Within PBE, Ge5C3 in No. 215 (remark: without LO-TO splitting) is found to have a highest optical phonon frequency at Γ of 594 cm⁻¹.
Within PBE, Ga2YKSb2 in No. 25 is found to have a volume of 29.6 Å^3/atom.
Within PBEsol, RbOH in No. 11 ((010) biaxial strain, ε = -0.75%) is found to have a calculated minimum vertical band gap of 3.313 eV.
CuGaSi in P4/nmm (-1.5% biaxial strain in the (001) plane) was studied in LDA, where its volume equals 15.1 Å^3/atom.
PdPtSi in No. 6 (+2.25% biaxial strain in (001), no Poisson relaxation) was studied in SevenNet-l3i5 (machine-learned potential), where its strain energy per atom equals 17.41 meV per atom and its direction-averaged in-plane stress σip (positive for tension) equals 7.870 GPa.
Within PET-MAD-S 1.6 (machine-learned potential), WGeSi in No. 107 is found to have a K0 of 188 GPa.
Within LDA, Zn4SSeTe2 in No. 156 is found to have a formation enthalpy of -0.40 eV/atom.
In3Ru in No. 136 was studied in HSE06@PBE, where its calculated bandgap energy equals 0.63 eV.
Within PBEsol, Al3AsSb2 in No. 156 (-3% biaxial strain in (10-10), no Poisson relaxation) is found to have a mean nearest-neighbour distance of 2.512 Å, a minimum first-shell coordination distance d_min of Sb of 2.580 Å and a longest center-to-vertex distance in the Sb coordination polyhedron of 2.604 Å.
Within PBEsol, a sheet of SnO (+4% uniaxial strain in its plane, at right angles to a shortest lattice vector, other dimensions held) is found to have a hole effective mass mh* harmonically averaged over directions of 0.981 m_0, a strain energy per atom of 0.390 meV per atom and an in-plane uniaxial stress (+ tensile, − compressive) of 0.234 N/m.
Within LDA, α-GeTe (at a pressure of 3 GPa) (remark: without LO-TO splitting) is found to have a highest optical phonon frequency at Γ of 129 cm⁻¹. In the lab, GeTe (rhombohedral, R3m) at ambient pressure shows a highest zone-centre phonon of 122 cm⁻¹ (A1 mode, Raman).
Within PBEsol, FeIn2S4 in Fd-3m is found to have a C44 of 39.02 GPa, a maximum spin magnetic moment on a single atom of 3.055 Bohr magnetons, a Poisson's ratio νH in the Hill approximation of 0.320, an isotropic aggregate VP of 5.102 km s⁻¹, a polycrystalline transverse sound velocity of 2.627 km s⁻¹ and a ΘD (elastic) of 319.2 K.
Within BLYP, a 2D slab of ordered In0.75Ga0.25Te (in-plane strain: +1.5%, biaxial) is found to have an electron affinity χ of 3.96 eV.
Within MACE-MPA-0 (machine-learned potential), AgTe3 in No. 229 (uniaxial strain ∥ [111]: -0.75%) is found to have a volume of 28.9 Å^3/atom. Experiment gives unstrained AgTe3 (R3m) a volume of 28.44 Å³/atom (diffraction).
Mn2NiZn in P4/mmm was studied in PBE, where its DOS within ~0.2 eV of EF equals 0.716 states/eV per atom, its average band velocity magnitude at EF equals 3.311 10⁵ m/s, its spin polarization around the Fermi energy equals -45.07 % and its maximum spin magnetic moment on a single atom equals 3.389 Bohr magnetons.
NiNa2O2 in No. 71 was studied in PBE, where its lattice parameter a equals 2.873 Å, its b-axis length equals 4.608 Å, its c equals 9.552 Å, its ρ_calc equals 3.589 g/cm3 and its mean nearest-neighbour distance equals 2.077 Å.
Pt8GeSi7 in Cm (+0.5% biaxial strain in the (010) plane) was studied in PBE, where its volume equals 15.7 Å^3/atom.
Within PBEsol, NiPdPtFe in No. 47 is found to have a formation enthalpy of -0.12 eV/atom.
Within PBE, Ni5PdPt3Fe3 in No. 6 is found to have a minimum first-shell coordination distance d_min of Fe of 2.463 Å and a longest center-to-vertex distance in the Fe coordination polyhedron of 2.811 Å.
Within PET-OMat-S (machine-learned potential), SrGaGeH in P3m1 (on the lattice of CaGaGeH) is found to have a lowest q = 0 optical phonon frequency ν_opt (minus sign if imaginary) of 135.8 cm⁻¹.
Al3P2Sb in No. 156 was studied in PBEsol, where its lowest q = 0 optical phonon frequency ν_opt (minus sign if imaginary) equals 58.38 cm⁻¹.
Within PBEsol, Ta4BC in No. 97 is found to have a DOS within ~0.4 eV of EF of 0.433 states/eV per atom.
Within PET-OMat-S (machine-learned potential), Co6MgGe3Si3 in No. 187 is found to have a lowest q = 0 optical phonon frequency ν_opt (minus sign if imaginary) of -103.9 cm⁻¹.
Sn3In2O6 in I4/mmm (on the lattice of Pb3In2O6) was studied in r2SCAN, where its average electron effective mass equals 0.36 m_0.
Within LDA, 1T-PtSe2 ((0001) biaxial strain, ε = -2%) is found to have a volume of 19.0 Å^3/atom. When unstrained PtSe2 (P-3m1) is measured, the volume is 20.18 Å³/atom (diffraction).
Within PBE, BiTe in R-3m (-0.5% biaxial strain in the (0001) plane) is found to have a volume of 33.7 Å^3/atom. Experimentally, unstrained BiTe (P-3m1) has a volume of 33.94 Å³/atom (diffraction).
niccolite (NiAs) ((10-10) biaxial strain, ε = -1%) was studied in PET-OMat-S (machine-learned potential) (remark: without LO-TO splitting), where its highest optical phonon frequency at Γ equals 284 cm⁻¹.
Within PBEsol, AlGaSc2N4 in No. 123 is found to have a volume of 10.2 Å^3/atom.
Within PET-OMat-S (machine-learned potential), TiCrCN in No. 160 (remark: not the ground state; without LO-TO splitting) is found to have a highest optical phonon frequency at Γ of 666 cm⁻¹.
Within PBE+D3(BJ), ordered Ga0.5Al0.5P in No. 6 (Pm-type order, 56% pairs of dissimilar atoms) (remark: doubtful: it includes the strain energy of another functional's geometry) is found to have an E − E(Pm order, 44% unlike pairs) of 0.475 meV per atom.
Within PET-MAD-S 1.6 (machine-learned potential), SbAlNP in R3m (remark: without LO-TO splitting) is found to have a highest optical phonon frequency at Γ of 593 cm⁻¹.
Sn2NiCo in No. 164 was studied in PBE (remark: without LO-TO splitting), where its highest optical phonon frequency at Γ equals 217 cm⁻¹.